Calculated properties

LuAuBe [P63/mmc] / DFT (r2SCAN) / shear modulus 31 GPa / modulus of elasticity in tension 85 GPa
CsCl-type potassium fluoride, start: r²SCAN / GW (G₀W₀@r2SCAN) / calculated VBM–CBM gap 11.21 eV [measured: KF (Fm-3m): band gap 10.8 eV]
AlPS [No. 62] / DFT (r2SCAN) / calculated minimum direct energy gap 1.57 eV
KBrF [No. 139] / diffusion Monte Carlo on cohesion (with LDA's fixed nodes) / DMC cohesive energy 3.01 eV per atom
cesium lead sulfide (Cs$_{2}$PbS$_{2}$) [No. 72], without spin polarization / DFT-PBE / volumetric mass density 4.36 g/cm³ / crystal binding energy relative to isolated atoms 2.96 eV per atom
zirconium tin oxide (ZrSn$_{2}$O$_{6}$) [No. 136] / r2SCAN+rVV10 / formation energy -2.52 eV per atom
CsH$_{4}$F$_{5}$ [No. 43] / hybrid DFT (HSE06) / calculated minimum direct energy gap 9.60 eV
CsRbWO4 [Pnma] / HSEsol / net magnetic moment μ 0.00 μB per atom
calcium platinum boride (CaPt$_{4}$B) [No. 191] / DFT (r2SCAN) / net magnetic moment μ 0.00 μB per atom
cesium magnesium gold selenide (CsMgAuSe$_{2}$) [No. 67] / DFT (r2SCAN) / net magnetic moment μ 0.00 μB per atom
elpasolite K$_{2}$NaInF$_{6}$ / hybrid DFT (HSE06) / volume 16.0 Å³ per atom
barium strontium tantalum oxide (Ba$_{2}$Sr$_{2}$Ta$_{2}$O$_{9}$) [No. 164] / hybrid DFT (HSE06) / calculated VBM–CBM gap 5.06 eV
VFe2Co [Fm-3m] / DFT (r2SCAN) / bulk modulus 164 GPa
barium nickel boride (BaNi$_{12}$B$_{6}$) [No. 166] / DFT (r2SCAN) / volume 10.4 Å³ per atom [measured: volume 10.65 Å³/atom (diffraction)]
potassium copper nickel fluoride (KCuNiF$_{6}$) [No. 129] / r2SCAN+U / volume 12.9 Å³ per atom
trifluorosulfonium tetrafluoroborate [No. 160] / r2SCAN+D4 / net magnetic moment μ 0.00 μB per atom
lanthanum dialuminide [No. 141] / DFT (r2SCAN) / volumetric mass density 4.16 g/cm³ / energy relative to competing phases 38 meV per atom / crystal binding energy relative to isolated atoms 4.21 eV per atom / DOS at the Fermi level 0.70 per eV per atom [measured: LaAl2 (Fd-3m): density 4.74 g/cm³ (X-ray density)]
Na2PtH4 [I4/mmm] / hybrid DFT (HSE06) / calculated minimum direct energy gap 3.25 eV / volumetric mass density 4.42 g/cm³ / energy relative to competing phases -41 meV per atom
potassium copper nickel oxide (KCuNiO$_{3}$) [No. 15] / DFT (r2SCAN) / maximum magnetic moment on an individual atom 0.69 Bohr magnetons / magnetic polarization J 0.00 T / energetic preference for ferromagnetism over the lowest-lying alternative ordering -8.4 meV per magnetic atom
RbLiTe [P63/mmc] / DFT (r2SCAN) / volumetric mass density 3.55 g/cm³ / energy relative to competing phases 38 meV per atom / crystal binding energy relative to isolated atoms 2.75 eV per atom
NbOI2 [C2] / DFT-PBE / volumetric mass density 4.75 g/cm³ / energy relative to competing phases -40 meV per atom / crystal binding energy relative to isolated atoms 4.49 eV per atom
Tl2ThCl6 [Fd-3m] / DFT-PBE / volumetric mass density 1.69 g/cm³ / energy relative to competing phases 8 meV per atom / crystal binding energy relative to isolated atoms 3.79 eV per atom
BaMg2N2 [P-3m1] / r2SCANh / formation energy -0.74 eV per atom
lutetium nickel oxide (Lu$_{4}$Ni$_{3}$O$_{9}$) [No. 2] / hybrid DFT (HSE06) / calculated VBM–CBM gap 4.55 eV
silver manganese oxide (Ag$_{2}$MnO$_{2}$) [No. 12] / r2SCAN+rVV10 / formation energy -1.18 eV per atom
potassium silver oxide (KAgO) [No. 139] / DFT-PBE / volumetric mass density 3.91 g/cm³ / crystal binding energy relative to isolated atoms 2.98 eV per atom [measured: KAgO (tetragonal, I-4): density 4.04 g/cm³ (X-ray density)]
Ti-Mn-Ir compound TiMnIr$_{2}$ [No. 225] / DFT (r2SCAN) / volume 14.5 Å³ per atom
lithium aluminum phosphide (Li$_{3}$AlP$_{2}$) [No. 115] / LAK / formation energy -0.81 eV per atom
lithium manganese fluoride (LiMnF$_{4}$) [No. 131] / r2SCAN+U (remark: the magnetic order is undecided) / maximum magnetic moment on an individual atom 3.16 Bohr magnetons / magnetic polarization J 0.32 T / energetic preference for ferromagnetism over the lowest-lying alternative ordering 0.0 meV per magnetic atom
BaGa2O4 [I-4] / DFT (r2SCAN) / calculated VBM–CBM gap 3.85 eV
cobalt tetrafluoride [No. 88] / r2SCAN+U / formation energy -1.69 eV per atom
Hf-Ir compound HfIr [No. 63] / DFT (r2SCAN) / formation energy -1.00 eV per atom [measured: HfIr (phase not stated): formation enthalpy -196.1 kJ/mol, or -1.016 eV/atom (crystal structure not reported)]